First-principles data

Boltzmann equation in PET-MAD, on a structure that the potential relaxed and DFT didn't run on orthorhombic Al2SiO5 [No. 58], temperature: 300 finished: wave-like tunneling fraction of κL at 300 K from the Boltzmann transport equation with a machine learning potential = 7.67 %, four-phonon scattering rate normalized to the total rate for heat-carrying phonons at 300 K (BTE with MLP force constants) = 4.4 %, phonon mean free path at which the normalized cumulative κL reaches 0.5 (BTE with an MLFF, T = 300 K) = 47.9 nm, a-axis lattice thermal conductivity at 300 K (BTE, machine-learned potential) = 7.42 W/(m K), lattice thermal conductivity along the b axis at 300 K from the Boltzmann transport equation with a machine-learning potential = 13.07 W/(m K), MLIP-based BTE lattice thermal conductivity along c at 300 K = 11.14 W/(m K) [expt.: thermal conductivity 11 W/(m K) (andalusite, single crystal, 273 K, crystal orientation unknown), thermal conductivity 11 W/(m K) (andalusite, 273 K)]
Boltzmann equation in PET-MAD, on a structure that the potential relaxed and DFT didn't run on hexagonal Ca5P3O12F [No. 176], temperature: 300 finished: wave-like tunneling fraction of κL at 300 K from the Boltzmann transport equation with a machine learning potential = 51.00 %, four-phonon scattering rate normalized to the total rate for heat-carrying phonons at 300 K (BTE with MLP force constants) = 17.3 %, phonon mean free path at which the normalized cumulative κL reaches 0.5 (BTE with an MLFF, T = 300 K) = 2.9 nm, a-axis lattice thermal conductivity at 300 K (BTE, machine-learned potential) = 1.31 W/(m K), lattice thermal conductivity along the b axis at 300 K from the Boltzmann transport equation with a machine-learning potential = 1.31 W/(m K), MLIP-based BTE lattice thermal conductivity along c at 300 K = 1.50 W/(m K) [expt.: thermal conductivity 2.1 W/(m K) (ceramic), thermal conductivity 2 W/(m K) (single crystal, along c)]
Boltzmann equation in PET-MAD, on a structure that the potential relaxed and DFT didn't run on tetragonal Ag2ZnSiS4 [No. 121], temperature: 300 finished: wave-like tunneling fraction of κL at 300 K from the Boltzmann transport equation with a machine learning potential = 17.22 %, four-phonon scattering rate normalized to the total rate for heat-carrying phonons at 300 K (BTE with MLP force constants) = 25.4 %, phonon mean free path at which the normalized cumulative κL reaches 0.5 (BTE with an MLFF, T = 300 K) = 6.6 nm, a-axis lattice thermal conductivity at 300 K (BTE, machine-learned potential) = 1.09 W/(m K), lattice thermal conductivity along the b axis at 300 K from the Boltzmann transport equation with a machine-learning potential = 1.09 W/(m K), MLIP-based BTE lattice thermal conductivity along c at 300 K = 0.77 W/(m K)
Boltzmann equation in PET-OMat, on a structure that the potential relaxed and DFT didn't run on Mg2SiO4 [Pnma], temperature: 300, grain: 20 finished: wave-like tunneling fraction of κL at 300 K from the Boltzmann transport equation with a machine learning potential = 6.00 %, four-phonon scattering rate normalized to the total rate for heat-carrying phonons at 300 K (BTE with MLP force constants) = 4.0 %, phonon mean free path at which the normalized cumulative κL reaches 0.5 (BTE with an MLFF, T = 300 K) = 21.8 nm, a-axis lattice thermal conductivity at 300 K (BTE, machine-learned potential) = 10.78 W/(m K), lattice thermal conductivity along the b axis at 300 K from the Boltzmann transport equation with a machine-learning potential = 5.07 W/(m K), MLIP-based BTE lattice thermal conductivity along c at 300 K = 9.26 W/(m K) [expt.: thermal conductivity 5.15 W/(m K) (forsterite, 295 K), thermal conductivity 5.573 W/(m K) (forsterite)]
Boltzmann equation in PET-MAD, on a structure that the potential relaxed and DFT didn't run on orthorhombic CuAlSeS [No. 24], temperature: 300 finished: wave-like tunneling fraction of κL at 300 K from the Boltzmann transport equation with a machine learning potential = 2.87 %, four-phonon scattering rate normalized to the total rate for heat-carrying phonons at 300 K (BTE with MLP force constants) = 15.0 %, phonon mean free path at which the normalized cumulative κL reaches 0.5 (BTE with an MLFF, T = 300 K) = 130.9 nm, a-axis lattice thermal conductivity at 300 K (BTE, machine-learned potential) = 4.57 W/(m K), lattice thermal conductivity along the b axis at 300 K from the Boltzmann transport equation with a machine-learning potential = 4.50 W/(m K), MLIP-based BTE lattice thermal conductivity along c at 300 K = 4.50 W/(m K)
Boltzmann equation in PET-OMat, on a structure that the potential relaxed and DFT didn't run on ZnGa2O4 [Fd-3m], temperature: 300 finished: wave-like tunneling fraction of κL at 300 K from the Boltzmann transport equation with a machine learning potential = 4.00 %, four-phonon scattering rate normalized to the total rate for heat-carrying phonons at 300 K (BTE with MLP force constants) = 3.0 %, phonon mean free path at which the normalized cumulative κL reaches 0.5 (BTE with an MLFF, T = 300 K) = 113.6 nm, a-axis lattice thermal conductivity at 300 K (BTE, machine-learned potential) = 18.64 W/(m K), lattice thermal conductivity along the b axis at 300 K from the Boltzmann transport equation with a machine-learning potential = 18.64 W/(m K), MLIP-based BTE lattice thermal conductivity along c at 300 K = 18.64 W/(m K) [expt.: thermal conductivity 22.13 W/(m K) (spinel, single crystal, 298 K), thermal conductivity 22.1 W/(m K) (single crystal, 295 K, laser flash diffusivity)]
Boltzmann equation in PET-MAD, on a structure that the potential relaxed and DFT didn't run on ZnGa2Te4 [I-4], temperature: 300 finished: wave-like tunneling fraction of κL at 300 K from the Boltzmann transport equation with a machine learning potential = 1.00 %, four-phonon scattering rate normalized to the total rate for heat-carrying phonons at 300 K (BTE with MLP force constants) = 7.0 %, phonon mean free path at which the normalized cumulative κL reaches 0.5 (BTE with an MLFF, T = 300 K) = 101.5 nm, a-axis lattice thermal conductivity at 300 K (BTE, machine-learned potential) = 5.79 W/(m K), lattice thermal conductivity along the b axis at 300 K from the Boltzmann transport equation with a machine-learning potential = 5.79 W/(m K), MLIP-based BTE lattice thermal conductivity along c at 300 K = 6.80 W/(m K)
Boltzmann equation in PET-MAD, on a structure that the potential relaxed and DFT didn't run on monoclinic Mg2GaPN4 [No. 7], temperature: 300 finished: wave-like tunneling fraction of κL at 300 K from the Boltzmann transport equation with a machine learning potential = 0.53 %, four-phonon scattering rate normalized to the total rate for heat-carrying phonons at 300 K (BTE with MLP force constants) = 2.1 %, phonon mean free path at which the normalized cumulative κL reaches 0.5 (BTE with an MLFF, T = 300 K) = 189.9 nm, a-axis lattice thermal conductivity at 300 K (BTE, machine-learned potential) = 35.21 W/(m K), lattice thermal conductivity along the b axis at 300 K from the Boltzmann transport equation with a machine-learning potential = 38.76 W/(m K), MLIP-based BTE lattice thermal conductivity along c at 300 K = 40.02 W/(m K)
Boltzmann equation in PET-MAD, on a structure that the potential relaxed and DFT didn't run on tetragonal GeO2 (germanium(IV) oxide) [No. 136], temperature: 300, grain: 20 finished: wave-like tunneling fraction of κL at 300 K from the Boltzmann transport equation with a machine learning potential = 0.69 %, four-phonon scattering rate normalized to the total rate for heat-carrying phonons at 300 K (BTE with MLP force constants) = 2.8 %, phonon mean free path at which the normalized cumulative κL reaches 0.5 (BTE with an MLFF, T = 300 K) = 53.6 nm, a-axis lattice thermal conductivity at 300 K (BTE, machine-learned potential) = 37.14 W/(m K), lattice thermal conductivity along the b axis at 300 K from the Boltzmann transport equation with a machine-learning potential = 37.14 W/(m K), MLIP-based BTE lattice thermal conductivity along c at 300 K = 58.27 W/(m K) [expt.: GeO2 (P42/mnm): thermal conductivity 52.9 W/(m K) (film, 1100 nm, along c, 300 K, time-domain thermoreflectance)]
Boltzmann equation in PET-MAD, on a structure that the potential relaxed and DFT didn't run on tetragonal CaMg3SiN4 [No. 88], temperature: 300 finished: wave-like tunneling fraction of κL at 300 K from the Boltzmann transport equation with a machine learning potential = 22.90 %, four-phonon scattering rate normalized to the total rate for heat-carrying phonons at 300 K (BTE with MLP force constants) = 4.9 %, phonon mean free path at which the normalized cumulative κL reaches 0.5 (BTE with an MLFF, T = 300 K) = 43.5 nm, a-axis lattice thermal conductivity at 300 K (BTE, machine-learned potential) = 4.41 W/(m K), lattice thermal conductivity along the b axis at 300 K from the Boltzmann transport equation with a machine-learning potential = 4.41 W/(m K), MLIP-based BTE lattice thermal conductivity along c at 300 K = 4.15 W/(m K)
Boltzmann equation in PET-MAD, on a structure that the potential relaxed and DFT didn't run on orthorhombic AgCdGaTe3 [No. 21], temperature: 300 finished: wave-like tunneling fraction of κL at 300 K from the Boltzmann transport equation with a machine learning potential = 5.60 %, four-phonon scattering rate normalized to the total rate for heat-carrying phonons at 300 K (BTE with MLP force constants) = 20.1 %, phonon mean free path at which the normalized cumulative κL reaches 0.5 (BTE with an MLFF, T = 300 K) = 95.9 nm, a-axis lattice thermal conductivity at 300 K (BTE, machine-learned potential) = 2.24 W/(m K), lattice thermal conductivity along the b axis at 300 K from the Boltzmann transport equation with a machine-learning potential = 2.16 W/(m K), MLIP-based BTE lattice thermal conductivity along c at 300 K = 2.31 W/(m K)
Boltzmann equation in PET-MAD, on a structure that the potential relaxed and DFT didn't run on tetragonal ordered MgSn0.5Si0.5N2 [No. 121], temperature: 300 finished: wave-like tunneling fraction of κL at 300 K from the Boltzmann transport equation with a machine learning potential = 0.41 %, four-phonon scattering rate normalized to the total rate for heat-carrying phonons at 300 K (BTE with MLP force constants) = 1.8 %, phonon mean free path at which the normalized cumulative κL reaches 0.5 (BTE with an MLFF, T = 300 K) = 243.2 nm, a-axis lattice thermal conductivity at 300 K (BTE, machine-learned potential) = 53.59 W/(m K), lattice thermal conductivity along the b axis at 300 K from the Boltzmann transport equation with a machine-learning potential = 53.59 W/(m K), MLIP-based BTE lattice thermal conductivity along c at 300 K = 42.29 W/(m K)
Boltzmann equation in PET-MAD, on a structure that the potential relaxed and DFT didn't run on rhombohedral Lu3AlO6 [No. 148], temperature: 300, grain: 20 finished: wave-like tunneling fraction of κL at 300 K from the Boltzmann transport equation with a machine learning potential = 4.37 %, four-phonon scattering rate normalized to the total rate for heat-carrying phonons at 300 K (BTE with MLP force constants) = 2.8 %, phonon mean free path at which the normalized cumulative κL reaches 0.5 (BTE with an MLFF, T = 300 K) = 98.9 nm, a-axis lattice thermal conductivity at 300 K (BTE, machine-learned potential) = 9.97 W/(m K), lattice thermal conductivity along the b axis at 300 K from the Boltzmann transport equation with a machine-learning potential = 9.97 W/(m K), MLIP-based BTE lattice thermal conductivity along c at 300 K = 8.85 W/(m K)
Boltzmann equation in PET-MAD, on a structure that the potential relaxed and DFT didn't run on SrAl(BO3)F2 [P-62c], temperature: 300 finished: wave-like tunneling fraction of κL at 300 K from the Boltzmann transport equation with a machine learning potential = 14.47 %, four-phonon scattering rate normalized to the total rate for heat-carrying phonons at 300 K (BTE with MLP force constants) = 18.7 %, phonon mean free path at which the normalized cumulative κL reaches 0.5 (BTE with an MLFF, T = 300 K) = 3.5 nm, a-axis lattice thermal conductivity at 300 K (BTE, machine-learned potential) = 2.38 W/(m K), lattice thermal conductivity along the b axis at 300 K from the Boltzmann transport equation with a machine-learning potential = 2.38 W/(m K), MLIP-based BTE lattice thermal conductivity along c at 300 K = 2.20 W/(m K)
Boltzmann equation in PET-MAD, on a structure that the potential relaxed and DFT didn't run on orthorhombic MgSn2O3 [No. 63], temperature: 300 finished: wave-like tunneling fraction of κL at 300 K from the Boltzmann transport equation with a machine learning potential = 2.87 %, four-phonon scattering rate normalized to the total rate for heat-carrying phonons at 300 K (BTE with MLP force constants) = 4.6 %, phonon mean free path at which the normalized cumulative κL reaches 0.5 (BTE with an MLFF, T = 300 K) = 36.7 nm, a-axis lattice thermal conductivity at 300 K (BTE, machine-learned potential) = 2.51 W/(m K), lattice thermal conductivity along the b axis at 300 K from the Boltzmann transport equation with a machine-learning potential = 6.52 W/(m K), MLIP-based BTE lattice thermal conductivity along c at 300 K = 10.92 W/(m K)
Boltzmann equation in PET-MAD, on a structure that the potential relaxed and DFT didn't run on orthorhombic Sr4N2Se [No. 62], temperature: 300, grain: 20 finished: wave-like tunneling fraction of κL at 300 K from the Boltzmann transport equation with a machine learning potential = 19.50 %, four-phonon scattering rate normalized to the total rate for heat-carrying phonons at 300 K (BTE with MLP force constants) = 9.7 %, phonon mean free path at which the normalized cumulative κL reaches 0.5 (BTE with an MLFF, T = 300 K) = 8.3 nm, a-axis lattice thermal conductivity at 300 K (BTE, machine-learned potential) = 1.35 W/(m K), lattice thermal conductivity along the b axis at 300 K from the Boltzmann transport equation with a machine-learning potential = 3.00 W/(m K), MLIP-based BTE lattice thermal conductivity along c at 300 K = 1.26 W/(m K)